Heusler Co2FeGe, +1.6% uniaxial deformation along [111], cell otherwise fixed by PBEsol -> lowest optical phonon at the zone centre (negative if imaginary) 197.3 cm⁻¹
Cd2Pb2S3Se (R-3m), sheared by +1.2% between the [1-100] and [0001] axes by PBEsol -> energy relative to the unstrained cell 0.379 meV/atom, shear stress 0.437 GPa
NbSe2Br2 (C2/m) by r2SCAN+D3(BJ) -> volume 26 Å³ per atom [experiment: volume 25.58 Å³/atom (293 K, diffraction)]
NbZrSc2Ge2 (P-4m2) by r2SCAN -> lowest optical phonon at the zone centre (negative if imaginary) 121.7 cm⁻¹